Computed values

At the HSE06@PBE level, InAl2SbAs2 (Imm2) shows a theoretical minimum direct energy gap of 1.082 eV.
At the AM05 level, β-SbO2 (C2/c) shows a theoretical minimum direct energy gap of 2.323 eV. In experiments on SbO2 (Pna21), the band gap is 3.26 eV (powder, UV-vis absorption at room temperature).
At the SCAN level, Hf2ZrO6 (Immm) shows a theoretical minimum direct energy gap of 4.021 eV.
At the PBE0@PBE level, zinc silicon nitride (ZnSiN2) (P3m1) (external pressure of 5 GPa) shows a theoretical minimum direct energy gap of 3.138 eV.
At the rev-vdW-DF2 level, WCrS2Se2 (P3m1) (remark: doubtful: the gap is so narrow that the bands may be crossed or inverted) shows a theoretical minimum direct energy gap of 0.494 eV.
According to r2SCAN meta-GGA, YScN2 (P4/mmm) has a theoretical minimum direct energy gap of 0.456 eV.
According to HSE06@PBE, MgSn2Zn5Te8 (P3m1) has a theoretical minimum direct energy gap of 1.563 eV.
At the B3LYP level, SnMoS4 (P-6m2) (-2% biaxial strain in the (0001) plane) shows a theoretical minimum direct energy gap of 2.409 eV.
According to HSE03, ferric bromide (FeBr3) (R-3) ((0001) plane strained biaxially by +2.4%, remaining dimensions unchanged) has a theoretical minimum direct energy gap of 2.037 eV and a maximum atom-resolved spin moment of 4.063 Bohr magnetons. In the lab, unstrained FeBr3 (R-3) shows an ordered moment of 4.9 μB (single crystal, for Fe, 4.8 K, single-crystal neutron diffraction).
According to DFT-LDA, Cd6S3Se2Te (Cm) (+1% axial strain in the [100] direction) has a theoretical minimum direct energy gap of 0.203 eV.
According to r2SCAN meta-GGA, CuAlSiO4 (I212121) (external pressure of 3 GPa) has a theoretical minimum direct energy gap of 1.428 eV.
According to HSE06 hybrid DFT, CsTlBr3 (Fm-3m) has a theoretical minimum direct energy gap of 1.597 eV.
According to DFT-LDA, MgCdSe2 (P3m1) has a theoretical minimum direct energy gap of 1.271 eV.
At the HSE06 hybrid DFT level, zinc-blende SiGe shows a theoretical minimum direct energy gap of 2.508 eV.
According to HSE06 hybrid DFT, 2H-CuInO2 (P63/mmc) (+3% uniaxial strain along [0001]) has a theoretical minimum direct energy gap of 2.469 eV.
At the vdW-DF2 level, a two-dimensional (2D) nanosheet of arsenic selenide (As2Se3) shows a theoretical minimum direct energy gap of 1.537 eV.
At the GW (G₀W₀@PBE) level, CsKHfF6 (P3m1) (using the CsRbHfF6 cell parameters) shows a theoretical minimum direct energy gap of 10.52 eV.
According to HSE06 hybrid DFT, a two-dimensional (2D) nanosheet of SnZnSSe (uniaxial strain of +2% in the sheet plane, transverse to the shortest primitive vector) has a theoretical minimum direct energy gap of 1.305 eV.
According to GLLB-SC, cubic double perovskite barium zinc tungstate (-2.4% axial strain in the [110] direction) has a theoretical minimum direct energy gap of 5.152 eV.
At the GW (G₀W₀@PBE) level, rhombohedral BTO (R3m) ((0001) plane strained biaxially by +3%, remaining dimensions unchanged) shows a theoretical minimum direct energy gap of 4.674 eV. Experiment gives unstrained BaTiO3 (tetragonal, P4mm) a smallest direct gap of 3.13 eV (single crystal, 298 K, from k^2 extrapolation, optical absorption edge).
At the r2SCAN meta-GGA level, InAl2P3 (P3m1) shows a theoretical minimum direct energy gap of 2.061 eV.
At the DFT-LDA level, spinel MgIn2O4 (Fd-3m) shows a theoretical minimum direct energy gap of 1.782 eV.
According to HSE06@PBE, YNbO4 (P21) (-2.4% biaxial strain in the (100) plane) has a theoretical minimum direct energy gap of 4.564 eV. In the lab, unstrained YNbO4 (C2/c) shows a band gap of 4.1 eV.
According to PBEsol0, LiLaTi2O6 (I-42m) (external pressure of 3 GPa) has a theoretical minimum direct energy gap of 4.337 eV.
According to GLLB-SC, WMoO6 (Amm2) (at 4.5 GPa) has a theoretical minimum direct energy gap of 2.859 eV.
According to DFT (PBEsol), aluminium phosphide (AlP) (Pa-3) has a theoretical minimum direct energy gap of 1.050 eV. As measured, AlP (F-43m) has a smallest direct gap of 3.62 eV.
At the GW (G₀W₀@PBE) level, AgCu3O2 (R-3m) shows a theoretical minimum direct energy gap of 1.510 eV.
At the PBE+D3(BJ) level, BiSbTe3 (R3m) (uniaxial strain ∥ [1-100]: +2.25%, transverse dimensions constant) (remark: doubtful: the gap is so narrow that the bands may be crossed or inverted) shows a theoretical minimum direct energy gap of 0.030 eV.
At the DFT (PBE) level, antifluorite Mg2Ge (Fm-3m) (at 1 GPa) (remark: doubtful: the gap is so narrow that the bands may be crossed or inverted) shows a theoretical minimum direct energy gap of 1.235 eV. Measurements on Mg2Ge (Fm-3m) at ambient pressure find a smallest direct gap of 1.64 eV.
According to HSE06 hybrid DFT, SrPbTiSnO6 (Pmm2) (using the BaSrTiSnO6 cell parameters) has a theoretical minimum direct energy gap of 4.121 eV.
At the HSE06@PBE level, CaSO4 (F-43m) shows a theoretical minimum direct energy gap of 6.686 eV.
At the HSEsol level, Pb8Se7Te (C2/m) (ε_biax = -2% in the (100) plane) shows a theoretical minimum direct energy gap of 0.399 eV.